Computed values

DFT (r2SCAN) gives Ta$_{2}$VN$_{3}$ (P$\bar{6}$2m, #189) a shear modulus of 250.4 GPa and a Young's modulus of 604 GPa.

DFT (r2SCAN) predicts that Sc$_{2}$CoGe$_{2}$ (C2/m, #12) has a shear modulus of 69 GPa and a Young's modulus of 171 GPa.

r²SCAN+rVV10 gives BaAl(BO$_{3}$)F$_{2}$ (P6$_{3}$/m, #176) a shear modulus of 47 GPa and a Young's modulus of 119 GPa.

DFT (r2SCAN) predicts that Gd$_{2}$Ir$_{3}$Pt (R$\bar{3}$m, #166) has a shear modulus of 89 GPa and a Young's modulus of 232 GPa.

DFT (r2SCAN) predicts that TiCrC$_{2}$ (P6$_{3}$/mmc, #194) has a shear modulus of 180 GPa and a Young's modulus of 447 GPa.

r²SCAN+U gives Ba$_{2}$VSi$_{2}$O$_{7}$I (P4bm, #100) a shear modulus of 50 GPa and a Young's modulus of 128 GPa.

DFT (r2SCAN) predicts that BaZnSb$_{2}$ (I4/mmm, #139) has a shear modulus of 25 GPa and a Young's modulus of 63 GPa.

When Al (Fm-3m) is measured, the shear modulus is 25 GPa (fcc, 298 K) and the Young's modulus is 70 GPa (bulk). DFT (PBE) gives Al a shear modulus of 30 GPa and a Young's modulus of 80 GPa.

r²SCAN+rVV10 predicts that PbPdF$_{6}$ (R$\bar{3}$, #148) has a shear modulus of 10 GPa and a Young's modulus of 27 GPa.

DFT (r2SCAN) gives LaAuSn (Pnma, #62) a shear modulus of 34 GPa and a Young's modulus of 86 GPa.

DFT (r2SCAN) predicts that EuRu$_{2}$Sb$_{2}$ (I4/mmm, #139) has a shear modulus of 48 GPa and a Young's modulus of 124 GPa.

DFT (r2SCAN) predicts that Pd$_{6}$Al$_{2}$B (P$\bar{6}$2m, #189) has a shear modulus of 56.6 GPa and a Young's modulus of 154 GPa.

DFT (r2SCAN) gives RbCo$_{2}$Ni$_{2}$As$_{2}$ (R$\bar{3}$m, #166) a shear modulus of 27 GPa and a Young's modulus of 72 GPa.

DFT (r2SCAN) predicts that BaAl$_{2}$As$_{2}$O$_{7}$ (Cm, #8) has a shear modulus of 22 GPa and a Young's modulus of 57 GPa.

Experiment gives CuInSe2 (I-42d) a shear modulus of 21.81 GPa (polycrystal, 295 K, from pulse-echo speeds of sound) and a Young's modulus of 68.8 GPa (chalcopyrite, ultrasound). DFT (r2SCAN) gives α-CuInSe$_{2}$ a shear modulus of 23 GPa and a Young's modulus of 62 GPa.

DFT (r2SCAN) predicts that ScCuGe (P$\bar{6}$m2, #187) has a shear modulus of 76 GPa and a Young's modulus of 186 GPa.

DFT (r2SCAN) gives GdPaIr$_{4}$ (F$\bar{4}$3m, #216) a shear modulus of 89 GPa and a Young's modulus of 236 GPa.

DFT (r2SCAN) gives TiNiSi-type TiPtGe a shear modulus of 80.4 GPa and a Young's modulus of 211 GPa.

DFT (r2SCAN) predicts that BaRuSbF (P4/mmm) has a shear modulus of 31 GPa and a Young's modulus of 81 GPa.

DFT (r2SCAN) predicts that La$_{2}$Rh$_{7}$ (R$\bar{3}$m, #166) has a shear modulus of 55 GPa and a Young's modulus of 150 GPa.

DFT (r2SCAN) gives LuScCo$_{6}$B$_{4}$ (P6/mmm, #191) a shear modulus of 144 GPa and a Young's modulus of 356 GPa.

DFT (PBE) gives Hf$_{3}$Ga$_{9}$Ge$_{2}$ (P4/mmm, #123) a shear modulus of 36 GPa and a Young's modulus of 95 GPa.

DFT (r2SCAN) predicts that TiAl3-type Pd$_{3}$In (I4/mmm, #139) has a shear modulus of 48 GPa and a Young's modulus of 131 GPa.

DFT (r2SCAN) gives CeCrFeB6 (Imm2) (no spin) a shear modulus of 205 GPa and a Young's modulus of 484 GPa.

DFT (r2SCAN) predicts that aragonite-type LaBO$_{3}$ has a shear modulus of 52 GPa and a Young's modulus of 134 GPa.

DFT (r2SCAN) gives KB$_{5}$C (I4/mmm, #139) a shear modulus of 132.8 GPa and a Young's modulus of 310 GPa.

DFT (r2SCAN) predicts that Re$_{2}$RuRh$_{2}$ (R3m, #160) has a shear modulus of 174 GPa and a Young's modulus of 444 GPa.

DFT (PBE) predicts that NdMg$_{3}$ (R$\bar{3}$m, #166) (ISPIN = 1) has a shear modulus of 13 GPa and a Young's modulus of 34 GPa.

DFT (r2SCAN) gives LuZr2CuGa2 (Cmcm) (no spin) a shear modulus of 45 GPa and a Young's modulus of 118 GPa.

DFT (PBE) gives Ce2Os3Pt (P63/mmc) (no spin) a shear modulus of 38 GPa and a Young's modulus of 108 GPa.

DFT (r2SCAN) gives ScNiAl (Cmcm, #63) a shear modulus of 69 GPa and a Young's modulus of 174 GPa.

DFT (r2SCAN) gives RuIrCu$_{2}$Zn$_{4}$ (P4/mmm, #123) a shear modulus of 63 GPa and a Young's modulus of 168 GPa.